First-principles data

Crystal  Space group  Case  measured  Functional  Remark  Calculated bandgap [eV]
monoclinic lanthanum lutetium oxide (LaLuO3)  P2/c, monoclinic  -  LaLuO3 (Pnma): optical gap = 5.6 eV (at an unstated temperature, on a single crystal)  HSE  -  5.32
triclinic PtMoO4  P-1, triclinic  -  -  PBEsol+DMFT  -  0.00
trigonal Ga6As5Sb  P3m1, trigonal  on the lattice of Al6As5Sb  -  r2SCAN+D3(BJ)  doubtful: the gap is so narrow that the bands may be crossed or inverted  0.06
trigonal GaAl2P3  P3m1, trigonal  +0.8% uniaxial strain along [0001]  -  GGA-PBEsol  -  1.40
triclinic CuFeBr2I2  P1, triclinic  -  -  HSE  -  2.02
cubic Ca6Si2NF  Fm-3m, cubic  -  -  HSE  -  0.69
cubic LiCu3ZrTe4  P-43m, cubic  -  -  r²SCAN  -  1.59
C22Br14  C2/m  -  -  r2SCAN+D3(BJ)  -  1.99
Cu4Ge2TeSSe4  Cm  -  -  r²SCAN  doubtful: the gap is so narrow that the bands may be crossed or inverted  0.10
C2Cl16Si6  P-1  at 4.5 GPa  -  HSE06+D3  -  5.75
monoclinic C6Br4O6Ru2  C2/m, monoclinic  +2.4% shear strain between [100] and [010]  -  rVV10  -  2.03
rhombohedral RuZrWN2  R3m, rhombohedral  -  -  HSE  -  0.00
orthorhombic nitrogen (N)  Immm, orthorhombic  at 6 GPa  N2 (Pa-3): optical gap = 8.5 eV (film, 6 K, VUV absorption)  DD-r2SCANH  -  12.01
hexagonal InGaS3  P61, hexagonal  at 1.5 GPa  InGaS3 (P61) at ambient pressure: band gap = 2.73 eV (imaging spectroscopic ellipsometry)  HSE  -  3.33
triclinic C4H6N4O3S2  P-1, triclinic  at 3 GPa  -  HSE06+D3  -  4.30
C6H3I2NSe3  P-1  -  -  GW (G0W0 from HSE06)  -  1.85
α-sodium monouranate  -  +1.5% shear strain between [100] and [010]  -  HSE  -  3.86
tetragonal Hf4FeIr3  I4/mmm, tetragonal  -  -  HSE  -  0.00
BeSb2  P21/c  at 5 GPa  -  PBEsol0  -  1.53
Sc2BiSbO6  R3  -  -  WC  -  2.54
Hf2SnSe6  C2/m  -  -  B3PW91  -  1.32
trigonal Au2In2Sb  P3m1, trigonal  at 2 GPa  -  HSE  -  0.00
orthorhombic Cu2HgSnSe4  Pmm2, orthorhombic  -  Cu2HgSnSe4 (stannite, I-42m): band gap = 0.17 eV (300 K, direct)  GGA-PBEsol  -  0.00
La2Au4Zn2AlGa  C222  -  -  HSEsol  -  0.00